Calculated properties

r²SCAN+rVV10 run on VCr8 (I4/mmm) (remark: doubtful: it includes the strain energy of another functional's geometry) finished: E_form = 0.2 eV atom⁻¹
MS0 run on PdAu2Zn2 (R-3m) finished: theoretical energy gap = 0.0 eV
r2SCAN meta-GGA run on TaPt2Si3 (Pmc21) finished: N(E) within ~0.4 eV of EF = 0.280 states/eV per atom
HSE06 hybrid DFT run on TiNbAu (P4/nmm), (100)-oriented surface, 8.3 Å thick finished: theoretical energy gap = 0.0 eV
r²SCAN0 run on In7AlPAs7 (Pmm2) finished: theoretical largest eigenvalue gap in the neighborhood of the Fermi level = 1.489 eV, theoretical gap between the highest occupied and lowest unoccupied levels = 1.489 eV
SevenNet-0 (machine-learned potential) run on Mg3Y3PdCuAl (P3), neutral missing Mg atom, 27-atom cell, μi = μi(pure element) finished: defect formation energy = 1.1 eV
HSE06 hybrid DFT run on CsBH4, (001) thin film, ≈14-Å-thick layer with the outermost H substituted by Cl, indices in the ordered crystal's lattice basis finished: ionization potential (IP) = 5.2 eV
MACE-MPA-0 (machine-learned potential) run on orthorhombic WB, vanadium substitutional on W, 1/14 substitution finished: energy of substitution = -1.2 eV
r2SCAN meta-GGA run on Heusler NbCo2Al, W substitutional on Nb, 1/8 substitution finished: lattice constant a = 5.927 Å, ⟨d⟩ from the doped site to its 8 NNs = 2.530 Å, atomic volume change ΔΩ/Ω0 = -0.402 %
DFT-LDA run on MgZr2N3 (Pnma), Cd substitutional on Mg, 1/8 substitution finished: N(E) within ~0.4 eV of EF = 0.169 states/eV per atom
HSE06 hybrid DFT run on Ca2Zn3Ge (Pmc21), (110)-oriented surface, 7.6 Å thick (remark: doubtful: it includes the strain energy of another functional's geometry) finished: surface formation energy = 1.1 J/m2
r2SCAN meta-GGA run on PtAu8Ag6 (R-3), (10-11)-oriented surface, 11.7 Å thick finished: N(E) within ~0.2 eV of EF = 0.259 states/eV per atom
mBEEF run on paratellurite (TeO2), (100)-oriented surface, 9.7 Å thick finished: theoretical energy gap = 3.2 eV; vs observed: bulk TeO2 (P43212): band gap 3.69 eV (powder, 295 K, diffuse reflectance)
r²SCAN+SOC run on LiSnS2 (R-3m), (10-10) surface, 8.7 Å film finished: ionization potential (IP) = 5.2 eV
r2SCAN meta-GGA run on orthorhombic BaCu2S2, (001)-oriented surface, 15.3 Å thick finished: surface formation energy = 0.7 J/m2
HSE12s run on Ca3Ag2 (P4/mbm), (101)-oriented surface, 11.4 Å thick finished: theoretical energy gap = 0.0 eV
MACE-MPA-0 (machine-learned potential) run on FeCo5Pd (R3m), (11-20)-oriented surface, 6.3 Å thick finished: surface formation energy = 2.1 J/m2
r²SCAN+rVV10 run on CoPTe (P21/c), (010)-oriented surface, 14.4 Å thick finished: ionization potential (IP) = 4.9 eV
HSE06 hybrid DFT run on Ti2Al3, (100) thin film, ~8 Å slab cut parallel to {110} of the cubic parent structure, with Si occupying the outermost Al sites finished: N(E) within ~0.2 eV of EF = 0.495 states/eV per atom
r2SCAN meta-GGA run on Hf2Ni9Al (P4/mmm), neutral missing Ni atom (site 4 of 4), 48-atom cell, μi = μi(pure element) finished: defect formation energy = 1.7 eV
MS1 run on ScAu5 (C2/m), (010)-oriented surface, 8.1 Å thick finished: N(E) within ~0.2 eV of EF = 0.445 states/eV per atom
HSE06 hybrid DFT run on Ba2ZnO3 (C2/c), Mn substituting for Zn, 1 in 4 finished: lattice constant a = 5.902 Å, unit cell dimension b = 11.40 Å, c-axis lattice parameter = 12.55 Å, ⟨d⟩ from the doped site to its 4 NNs = 2.028 Å, atomic volume change ΔΩ/Ω0 = 0.718 %
EV93 run on Hf2NbAl (P4/mmm), neutral missing Al atom, calculated in a cell of 32 atoms finished: N(E) within ~0.4 eV of EF = 0.974 states/eV per atom
r²SCAN+rVV10 run on MnZnTi2O6 (R3) finished: highest spin moment of any atom = 4.219 μB